Fe5GaGe2 (I4/mmm, no. 139)
functional: r2SCAN
net spin moment: 1.7 μ_B/atom

TiVO3 (R-3, no. 148)
functional: HSE06
volume: 10 Å3/atom

(100) CaRhBi2 surface (P4/nmm, no. 129)
functional: r2SCAN
surface formation energy: 0.6 J/m2

AgAlSnTe4 (I-4)
functional: r2SCAN
theoretical band-gap energy: 0.9 eV

Li2SiS3 (Cmc21, no. 36)
functional: HSE06
theoretical band-gap energy: 4.1 eV

Cu2MnGeS4 (Pmn21, no. 31)
functional: HSE06
theoretical band-gap energy: 2.1 eV
observed: optical gap = 2.21 eV (from a fit that takes the gap as direct, at an unstated temperature, by diffuse reflectance, on a powder)

Sc4HfN4 (R-3m, no. 166)
functional: r2SCAN
bulk modulus: 165 GPa

BaCd (Pm-3m, no. 221)
functional: r2SCAN
volume: 38 Å3/atom

Cu3SiO4 (Cmme, no. 67)
functional: r2SCAN+U
volume: 13 Å3/atom

(301) Mo2FeB2 surface (P4/mbm, no. 127)
functional: r2SCAN
surface formation energy: 3.2 J/m2

KBePO4 (Pna21), (010) surface
functional: r2SCAN
surface formation energy: 0.6 J/m2

TaPt3 (Pm-3m), no spin
functional: r2SCAN
volume: 16 Å3/atom
observed: TaPt3 (Pmmn): volume = 15.39 Å³/atom (diffraction)